Simulation summary

We ran DFT (r2SCAN) on Ba3Mg7In4 [C2/m] and found that its volume is 29.7 Å³/atom.
When SrCu2Al3 [P6/mmm, #191] is calculated with DFT (r2SCAN), the volume is 17.9 Å³/atom.
We ran DFT (r2SCAN) on Ca2Pt5Be4 [Fmmm, #69] and found that its volume is 15.7 Å³/atom.
When PbTbCuSe3 [Pnma, #62] is calculated with DFT (r2SCAN), the volume is 24.4 Å³/atom.
We ran DFT (r2SCAN) on Er2CF2 [P-3m1, #164] and found that its volume is 14.0 Å³/atom.
Measurements on SnF4 (I4/mmm) find a volume of 13.01 Å³/atom (diffraction). We ran DFT (r2SCAN) on SnF4 [I4_1/amd, #141] and found that its volume is 11.8 Å³/atom.
When C16H10N4 [P2_1/c, #14] is calculated with r2SCAN+rVV10, the volume is 9.3 Å³/atom.
We ran DFT (r2SCAN) on TiFe4Zn [F-43m, #216] and found that its volume is 12.9 Å³/atom.
When Ba7I2Br12 [P-6, #174] is calculated with r2SCAN+rVV10, the volume is 35.2 Å³/atom.
When BaP4Te2 (Pnma) is measured, the volume is 27.01 Å³/atom (diffraction). We ran r2SCAN+rVV10 on BaP4Te2 [Pnma, #62] and found that its volume is 27.3 Å³/atom.
We ran r2SCAN+rVV10 on Rb2K2HgP2 [R-3m] and found that its volume is 37.2 Å³/atom.
We ran DFT (r2SCAN) on ordered Ta0.5Nb2.5C2 [C2/m, #12] and found that its volume is 13.0 Å³/atom.
We ran r2SCAN+rVV10 on C16H14BrNO4 [P2_1, #4] and found that its volume is 9.5 Å³/atom.
We ran DFT (r2SCAN) on SrBO2(OH) [P21/c] and found that its volume is 11.9 Å³/atom.
We ran DFT (r2SCAN) on RhBiSb [P2_1/c, #14] and found that its volume is 23.9 Å³/atom.
Measurements on SrNbO3 (Pnma) find a volume of 13.07 Å³/atom (diffraction). We ran DFT (r2SCAN) on SrNbO3 [R-3c] and found that its volume is 13.1 Å³/atom.
We ran DFT (r2SCAN) on NiPtGa4 [P4/mmm, #123] and found that its volume is 16.1 Å³/atom.
We ran DFT (r2SCAN) on ErWB4 [Pbam, #55] and found that its volume is 10.4 Å³/atom.
We ran DFT (r2SCAN) on LaY2In6 [P6/mmm, #191] and found that its volume is 26.2 Å³/atom.
We ran r2SCAN+U on FeHfTaO6 [P4_2nm, #102] and found that its volume is 11.6 Å³/atom.
When CaRuN3 [P2/m] is calculated with DFT (r2SCAN), the volume is 12.7 Å³/atom.
When Zr3Cu2 [I4/mmm, #139] is calculated with DFT (r2SCAN), the volume is 18.5 Å³/atom.
We ran r2SCAN+rVV10 on AgPdBr5 [C2/c, #15] and found that its volume is 26.9 Å³/atom.
We ran DFT (r2SCAN) on CaAg2Ga2 [P4/nmm, #129] and found that its volume is 20.5 Å³/atom.
When SrPt3Ag2 [P6/mmm, #191] is calculated with DFT (r2SCAN), the volume is 19.5 Å³/atom.
When Sc3Ni2Si4 [C2/m] is calculated with DFT (r2SCAN), the volume is 15.4 Å³/atom.
We ran DFT (r2SCAN) on LaPtCuSn2 [I-4m2, #119] and found that its volume is 22.6 Å³/atom.
Experiment gives Ce3Zn22 (I41/amd) a volume of 17.05 Å³/atom (diffraction). When Ce3Zn22 [I41/amd] is calculated with DFT (r2SCAN), the volume is 16.3 Å³/atom.
When Sr3YSn12 [P4/mmm] is calculated with DFT (r2SCAN), the volume is 27.8 Å³/atom.
We ran r2SCAN+rVV10 on BiCu2Se3 [Cc, #9] and found that its volume is 23.5 Å³/atom.
When Rb2CeBr6 [P2_1/c, #14] is calculated with r2SCAN+rVV10, the volume is 35.6 Å³/atom.
When Cu2Si [Cmmm] is calculated with DFT (r2SCAN), the volume is 11.9 Å³/atom.